DFT results

MgSnF6 (Fm-3m) | DFT (r2SCAN) | theoretical bandgap energy: 6.04 eV
Ca₃Ga₃Sn₂VO₁₄ (P321, No. 150) | DFT-PBEsol (remark: doubtful) | Im(ñ) at 589 nm: 0.206
CdO (Fm-3m) | PET-OMat-S (machine-learned potential) | average volume per atom: 13.7 Å^3/atom [experiment: volume 12.94 Å³/atom (diffraction)]
Ti₂Fe₂RhPdAl₂ (P-4m2, No. 115) | rVV10 | formation enthalpy: -0.64 eV/atom
La₃Al₁₅Ge₅O₃₇ (Cc, No. 9) | hybrid DFT (HSE06) | theoretical lowest direct band-gap energy E_dir: 4.027 eV
copper fluoride CuF₃ (C2/m, No. 12) | r²SCAN+D3(BJ) | a-axis lattice constant: 5.007 angstrom | b lattice parameter: 8.661 angstrom | lattice constant c: 4.689 angstrom | D_calc: 4.203 g/cc | mean nearest-neighbour distance: 1.901 angstrom | angle β between the conventional lattice vectors a and c: 110.5 deg
W₃Co₄Ag intermetallic (P3m1, No. 156) | DFT-PBEsol | D_calc: 13.91 g/cc | mean nearest-neighbour distance: 2.510 angstrom | a-axis lattice constant: 2.690 angstrom | lattice constant c: 17.05 angstrom | average of the 12 shortest interatomic distances from the W site: 2.718 angstrom
CdHgSeTe (Pmm2), +3% biaxial strain in the (010) plane | LAK | strain energy per atom: 11.84 meV/atom | mean in-plane stress (negative in compression): 1.762 GPa